Computed values

When ZrPtNiZn [I-4m2, #119] is calculated with MS-B86bl, the computed E_gap is 0.00 eV.
We ran SevenNet-l3i5 (machine-learned potential) on K2PdS3 [C2/m, #12] and found that its θ_D^el is 218.9 K.
We ran MS-B86bl on HfTaNbC3 [P-3m1, #164] and found that its enthalpy of formation is -0.74 eV per atom.
We ran optB88-vdW on Ga7P2N2Sb3 [R3m, #160] and found that its D(E) averaged from about 0.4 eV below to about 0.4 eV above E_F is 0.132 states/eV per atom.
We ran MACE-MPA-0 (machine-learned potential) on Rh3In4 [R-3m, #166] and found that its enthalpy of formation is -0.41 eV per atom.
We ran PBEsol0 on SrPdO3 [C2/m] and found that its computed E_gap is 3.82 eV.
When Pt5Li [C2/m, #12] is calculated with DFT-r2SCAN (remark: without LO-TO splitting), the top zone-centre optical mode is 416 cm^-1.
When Pb3Ge2Se2Te3 [Imm2, #44] is calculated with PET-MAD-S 1.6 (machine-learned potential), the lowest optical phonon frequency at Γ (imaginary shown as negative) is -107.2 cm^-1.
We ran DFT-PBEsol on Mn3RuSn8 [P422] and found that its atomic volume is 19.0 Å3/atom.
We ran rVV10 on CaClI [C2/m, #12] and found that its computed E_gap is 3.88 eV.
We ran LDA (VWN) on NbNi4 [I4/m, #87] (using the NbPt4 cell parameters) and found that its computed E_gap is 0.00 eV.
We ran DFT-PBEsol on ordered Mg0.5Zn0.5O [P-4m2, #115] (under an applied pressure of 1.5 GPa) and found that its atomic volume is 11.7 Å3/atom.
When anticotunnite Li2O (under biaxial strain of -1.2% in the (001) plane) is calculated with PET-OMAD-S (machine-learned potential), the atomic volume is 7.5 Å3/atom. In the lab, unstrained Li2O (Fm-3m) shows a volume of 8.22 Å³/atom (diffraction).
When KNaCdS2 [P2/c, #13] is calculated with DFT-PBEsol, the atomic volume is 32.5 Å3/atom.
When Cu4TiS4 [I-42m, #121] is calculated with HISS+SOC, the computed lowest direct band-gap energy E_dir is 3.049 eV.
We ran DFT-r2SCAN on InGa5N5Sb [P3m1] and found that its enthalpy of formation is -0.31 eV per atom.
When TaRh2 [Cmmm, #65] (under biaxial strain of -0.8% in the (001) plane) is calculated with DFT-HSE06, the computed E_gap is 0.00 eV.
When SrGa4O7 [C2/c] (-0.75% uniaxial strain along [010]) is calculated with rev-vdW-DF2, the computed lowest direct band-gap energy E_dir is 2.535 eV.
We ran SCAN on CdZn2S3 [I-4m2, #119] (under biaxial strain of +0.75% in the (001) plane) and found that its direction-averaged hole mass m_h (harmonic mean) is 0.401 mₑ.
When Rb4GaI5 [I4] is calculated with DFT-PBEsol, the atomic volume is 45.7 Å3/atom.
We ran DFT-HSE06 on ordered Cd0.75Hg0.25Se [P-43m, #215] and found that its computed E_gap is 1.08 eV.
When MgSbO2F [P2_1/m, #11] (+1% strain applied along the [001] axis) is calculated with rVV10, the lowest optical phonon frequency at Γ (imaginary shown as negative) is 88.72 cm^-1.
We ran rVV10 on Sn3Se4Te2 [P3m1, #156] (under an applied pressure of 1 GPa) (remark: doubtful: it relaxed to a cell whose proportions differ from the given one's by over 8%; without LO-TO splitting) and found that its top zone-centre optical mode is 182 cm^-1.
We ran PET-MAD-S 1.6 (machine-learned potential) on Mg4TeS3 [Cm] and found that its Voigt–Reuss–Hill shear modulus is 17.88 GPa, its Young's modulus (Voigt–Reuss–Hill average) is 48.03 GPa, its highest Γ-point phonon frequency of the simulation cell is 344.5 cm^-1, its mixing energy relative to MgTe and MgS in the P63mc structure is 46.31 meV per atom, its ν_H is 0.343 and its longitudinal wave velocity of the polycrystalline aggregate is 5.312 km s⁻¹.